Calculated properties

- Cd3MgZn2O6 (P31m): GGA-PBEsol calculated smallest direct gap 0.282 eV
- zirconium germanate (ZrGeO4) (P2_1/m, #11): GGA-PBE energy of formation -2.37 eV per atom
- Ga3InSe4 (P3m1, #156), -1.5% biaxial strain in the (0001) plane: PBE+D3(BJ) mean electron mass 0.11 electron masses
- TiZr3S8, 2D sheet: GGA-PBE mean distance to the nearest neighbour 2.505 Å, height between the outermost atoms 2.945 Å, lattice constant a 7.250 Å, mean distance from the Ti site to its 6 nearest neighbours 2.466 Å
- Ga3InN4 (Cm, #8): DFT-LDA calculated band gap 0.91 eV [expt.: Ga3InN4 (alloy, P63mc): band gap 2.55 eV (film, 105 nm, 295 K, optical transmission)]
- SnCs2Br4Cl2 (I4/mmm, #139): AM05 lowest optical phonon at the zone centre (negative if imaginary) 20.97 cm⁻¹
- BaMg2Bi2 (P-3m1): PET-OMat-S (machine-learned potential) energy of formation -0.58 eV per atom
- Ga4TeSe2S (P3m1, #156), -3.6% biaxial strain in the (0001) plane, other dimensions held: RPBE+D3 energy relative to the unstrained cell 25.55 meV/atom, mean in-plane stress, positive in tension -4.636 GPa